DFT results

SevenNet-0 (machine-learned potential) gives YZrSb in P4/nmm a shear modulus (Hill average) of 24.58 GPa, a Young's modulus (Hill average) of 66.92 GPa, an elastic constant C11 of 98.69 GPa, an elastic constant C12 of 74.48 GPa, an elastic constant C13 of 64.63 GPa and an elastic constant C33 of 119.3 GPa.
GFN1-xTB (tight binding) predicts that GaAl3P3Sb in Cm has a shear modulus (Hill average) of 31.77 GPa, a Young's modulus (Hill average) of 82.94 GPa, a Poisson's ratio (Hill average) of 0.305, a Vickers hardness (empirical estimate) of 4.797 GPa, a longitudinal speed of sound in a polycrystal of 5.790 km/s and a transverse speed of sound in a polycrystal of 3.065 km/s.
PET-OMAD-S (machine-learned potential) predicts that SrBe₂N₂ in I4/mcm has a shear modulus (Hill average) of 68.72 GPa, a Young's modulus (Hill average) of 169.4 GPa, an elastic constant C11 of 269.7 GPa, an elastic constant C12 of 159.7 GPa, an elastic constant C13 of 31.89 GPa and an elastic constant C33 of 114.2 GPa.
GGA-PBEsol predicts that In₅GaAs₃PSb₂ in P1 has a shear modulus (Hill average) of 25.36 GPa, a Young's modulus (Hill average) of 65.73 GPa, a highest zone-centre vibration of the computed cell of 302.4 cm⁻¹, an energy of mixing from In5GaP4Sb2 and In5GaAs4Sb2 in the C222 structure of 1.032 meV/atom, a Poisson's ratio (Hill average) of 0.296 and a Vickers hardness (empirical estimate) of 3.830 GPa.
PET-OMat-S (machine-learned potential) gives Y₂GeS in R3̄m a shear modulus (Hill average) of 38.35 GPa, a Young's modulus (Hill average) of 97.24 GPa, an elastic constant C11 of 110.7 GPa, an elastic constant C12 of 48.84 GPa, an elastic constant C13 of 47.88 GPa and an elastic constant C33 of 117.5 GPa.
PET-MAD-S 1.6 (machine-learned potential) gives Mo₄SnGeC₂ in P6̄m2 a shear modulus (Hill average) of 85.36 GPa, a Young's modulus (Hill average) of 222.2 GPa, an elastic constant C11 of 313.8 GPa, an elastic constant C12 of 150.7 GPa, an elastic constant C13 of 130.1 GPa and an elastic constant C33 of 246.0 GPa.
HSE06 gives Pb3Si5 in I-42m a shear modulus (Hill average) of 40.48 GPa, a Young's modulus (Hill average) of 98.99 GPa, an elastic constant C11 of 98.35 GPa, an elastic constant C12 of 39.49 GPa, an elastic constant C13 of 40.48 GPa and an elastic constant C33 of 97.85 GPa.
PET-OMat-S (machine-learned potential) gives B5P3BiSb in R3m a shear modulus (Hill average) of 93.38 GPa, a Young's modulus (Hill average) of 222.9 GPa, an elastic constant C11 of 250.7 GPa, an elastic constant C12 of 57.11 GPa, an elastic constant C13 of 48.17 GPa and an elastic constant C33 of 284.7 GPa.
Stillinger-Weber (force field) gives CdHgZnSe₃ in Cm a shear modulus (Hill average) of 25.30 GPa, a Young's modulus (Hill average) of 66.04 GPa, a Poisson's ratio (Hill average) of 0.305, a longitudinal speed of sound in a polycrystal of 3.716 km/s, a transverse speed of sound in a polycrystal of 1.969 km/s and an elastic Debye temperature of 220.9 K.
PET-OMat-S (machine-learned potential) gives TaNi₂Si₂ in I4/mmm a shear modulus (Hill average) of 68.35 GPa, a Young's modulus (Hill average) of 183.9 GPa, an elastic constant C11 of 248.8 GPa, an elastic constant C12 of 171.0 GPa, an elastic constant C13 of 168.7 GPa and an elastic constant C33 of 272.5 GPa.
PET-MAD-S 1.6 (machine-learned potential) predicts that ZrWSn₂Se₃S₅ in P1 has a shear modulus (Hill average) of 23.24 GPa, a Young's modulus (Hill average) of 57.44 GPa, a Poisson's ratio (Hill average) of 0.236, a longitudinal speed of sound in a polycrystal of 3.632 km/s, a transverse speed of sound in a polycrystal of 2.135 km/s and an elastic Debye temperature of 241.9 K.
PET-OMAD-S (machine-learned potential) gives Zr₂Zn₂GaGe in P6̄m2 a shear modulus (Hill average) of 65.91 GPa, a Young's modulus (Hill average) of 166.0 GPa, an elastic constant C11 of 215.6 GPa, an elastic constant C12 of 70.62 GPa, an elastic constant C13 of 86.09 GPa and an elastic constant C33 of 136.9 GPa.
EAM (force field) gives AlAu₂Cu₉ in P3̄m1 a shear modulus (Hill average) of 21.22 GPa, a Young's modulus (Hill average) of 59.46 GPa, a highest zone-centre vibration of the computed cell of 284.5 cm⁻¹, an energy of mixing from AuCu3 and AlCu3 in the Pm-3m structure of -1.252 meV/atom, a Poisson's ratio (Hill average) of 0.401 and a longitudinal speed of sound in a polycrystal of 3.515 km/s.
GGA-PBEsol predicts that Cs₂KOI in P4/mmm has a shear modulus (Hill average) of 10.49 GPa, a Young's modulus (Hill average) of 26.37 GPa, a highest zone-centre vibration of the computed cell of 196.6 cm⁻¹, a Poisson's ratio (Hill average) of 0.257, a longitudinal speed of sound in a polycrystal of 2.793 km/s and a transverse speed of sound in a polycrystal of 1.598 km/s.
PET-OMat-S (machine-learned potential) gives TaNb₃C₂Sb₂ in P3m1 a shear modulus (Hill average) of 81.77 GPa, a Young's modulus (Hill average) of 211.6 GPa, an elastic constant C11 of 264.3 GPa, an elastic constant C12 of 111.7 GPa, an elastic constant C13 of 131.2 GPa and an elastic constant C33 of 265.0 GPa.
EAM (force field) predicts that TiTa2W3 in Amm2 has a shear modulus (Hill average) of 95.93 GPa, a Young's modulus (Hill average) of 250.5 GPa, a Poisson's ratio (Hill average) of 0.306, a longitudinal speed of sound in a polycrystal of 4.649 km/s, a transverse speed of sound in a polycrystal of 2.459 km/s and an elastic Debye temperature of 319.7 K.
PET-MAD-S 1.6+D3(BJ) (machine-learned potential) gives ScSbO₄ in P2₁/c a shear modulus (Hill average) of 100.3 GPa, a Young's modulus (Hill average) of 256.1 GPa, a Poisson's ratio (Hill average) of 0.277, a longitudinal speed of sound in a polycrystal of 7.727 km/s, a transverse speed of sound in a polycrystal of 4.293 km/s and an elastic Debye temperature of 626.5 K.
Experimentally, ZnGa2O4 (Fd-3m) has a Young's modulus of 227 GPa (polycrystal). PET-OMat-S (machine-learned potential) predicts that ZnGa2O4 in Imma has a shear modulus (Hill average) of 78.48 GPa, a Young's modulus (Hill average) of 204.1 GPa, a Poisson's ratio (Hill average) of 0.300, a longitudinal speed of sound in a polycrystal of 6.808 km/s, a transverse speed of sound in a polycrystal of 3.636 km/s and an elastic Debye temperature of 548.0 K.
MACE-MPA-0 (machine-learned potential) predicts that Ga₂InB₂P₅ in Cm has a shear modulus (Hill average) of 40.29 GPa, a Young's modulus (Hill average) of 103.6 GPa, a Poisson's ratio (Hill average) of 0.286, a Vickers hardness (empirical estimate) of 6.084 GPa, a longitudinal speed of sound in a polycrystal of 5.753 km/s and a transverse speed of sound in a polycrystal of 3.150 km/s.
GGA-PBEsol gives Mg₂AuAs in Fm3̄m a shear modulus (Hill average) of 34.29 GPa, a Young's modulus (Hill average) of 89.45 GPa, an elastic constant C11 of 134.7 GPa, an elastic constant C12 of 46.83 GPa, an elastic constant C44 of 29.03 GPa and a Poisson's ratio (Hill average) of 0.304.
SevenNet-0 (machine-learned potential) predicts that LaYPt₂ in Amm2 has a shear modulus (Hill average) of 20.76 GPa, a Young's modulus (Hill average) of 57.97 GPa, a Poisson's ratio (Hill average) of 0.396, a longitudinal speed of sound in a polycrystal of 3.355 km/s, a transverse speed of sound in a polycrystal of 1.393 km/s and an elastic Debye temperature of 162.7 K.
PET-OMAD-S+D3(BJ) (machine-learned potential) predicts that In₄GaAlP₆ in P3m1 has a shear modulus (Hill average) of 32.52 GPa, a Young's modulus (Hill average) of 85.04 GPa, an elastic constant C11 of 118.1 GPa, an elastic constant C12 of 57.05 GPa, an elastic constant C13 of 40.74 GPa and an elastic constant C33 of 150.5 GPa.
PET-MAD-S 1.6 (machine-learned potential) predicts that Sn₃Se₂Te in C2/c has a shear modulus (Hill average) of 22.11 GPa, a Young's modulus (Hill average) of 56.37 GPa, a Poisson's ratio (Hill average) of 0.275, a longitudinal speed of sound in a polycrystal of 3.421 km/s, a transverse speed of sound in a polycrystal of 1.906 km/s and an elastic Debye temperature of 205.3 K.
MACE-MPA-0 (machine-learned potential) predicts that NaAlVO₄ in I4̄ has a shear modulus (Hill average) of 20.43 GPa, a Young's modulus (Hill average) of 53.07 GPa, an elastic constant C11 of 71.36 GPa, an elastic constant C12 of 26.24 GPa, an elastic constant C13 of 35.15 GPa and an elastic constant C33 of 60.28 GPa.
HSE12s predicts that Cs₂AgF₅ in P4/mmm has a shear modulus (Hill average) of 7.86 GPa, a Young's modulus (Hill average) of 20.45 GPa, an elastic constant C11 of 30.46 GPa, an elastic constant C12 of 4.98 GPa, an elastic constant C13 of 9.43 GPa and an elastic constant C33 of 52.98 GPa.
HSE06 predicts that Sc2CrN3 in I4/mmm (remark: not the ground state) has a shear modulus (Hill average) of 180.2 GPa, a Young's modulus (Hill average) of 427.6 GPa, an elastic constant C11 of 483.8 GPa, an elastic constant C12 of 101.9 GPa, an elastic constant C13 of 105.2 GPa and an elastic constant C33 of 455.8 GPa.
PET-OMAD-S (machine-learned potential) gives Sc3In2YN6 in P2/m a shear modulus (Hill average) of 116.0 GPa, a Young's modulus (Hill average) of 287.8 GPa, a Poisson's ratio (Hill average) of 0.240, a longitudinal speed of sound in a polycrystal of 7.455 km/s, a transverse speed of sound in a polycrystal of 4.361 km/s and an elastic Debye temperature of 625.6 K.
GGA-PBEsol predicts that Rb₂KTlI₄ in P2/m has a shear modulus (Hill average) of 5.79 GPa, a Young's modulus (Hill average) of 15.10 GPa, a Poisson's ratio (Hill average) of 0.305, a longitudinal speed of sound in a polycrystal of 2.207 km/s and a transverse speed of sound in a polycrystal of 1.169 km/s.
PET-OMat-S (machine-learned potential) gives BaCoIrO₆ in P312 a shear modulus (Hill average) of 36.40 GPa, a Young's modulus (Hill average) of 96.52 GPa, a highest zone-centre vibration of the computed cell of 688.6 cm⁻¹, an energy of mixing from BaIr2O6 and BaCo2O6 in the P-31m structure of -76.42 meV/atom, a Poisson's ratio (Hill average) of 0.326 and a longitudinal speed of sound in a polycrystal of 4.794 km/s.
MACE-MPA-0 (machine-learned potential) predicts that Cu8PdPt in P4/m has a shear modulus (Hill average) of 48.83 GPa, a Young's modulus (Hill average) of 131.8 GPa, an elastic constant C11 of 199.9 GPa, an elastic constant C12 of 110.6 GPa, an elastic constant C13 of 130.0 GPa and an elastic constant C33 of 179.1 GPa.
MACE-MPA-0 (machine-learned potential) predicts that Nb2AsP in R3m has a shear modulus (Hill average) of 86.43 GPa, a Young's modulus (Hill average) of 220.5 GPa, an elastic constant C11 of 251.6 GPa, an elastic constant C12 of 78.73 GPa, an elastic constant C13 of 140.6 GPa and an elastic constant C33 of 271.1 GPa.
PET-OMat-S (machine-learned potential) gives TlScTe₂ in R3m a shear modulus (Hill average) of 17.33 GPa, a Young's modulus (Hill average) of 44.05 GPa, an elastic constant C11 of 52.26 GPa, an elastic constant C12 of 19.39 GPa, an elastic constant C13 of 21.33 GPa and an elastic constant C33 of 61.14 GPa.